Calculated properties

formula  space group  functional  volume [Å³/atom]  measured
HgZnSe2  Pmn2_1, orthorhombic  PBEsol  25.5  -
BaSO4  Pnma, orthorhombic  r²SCAN+D3(BJ)-ATM  14.4  volume = 14.44 Å³/atom (293 K, diffraction)
Si4SeS3  P1, triclinic  r²SCAN+rVV10  22.7  -
RbMgCrBr6  P312, trigonal  PET-OMat-S (machine-learned potential)  34.6  -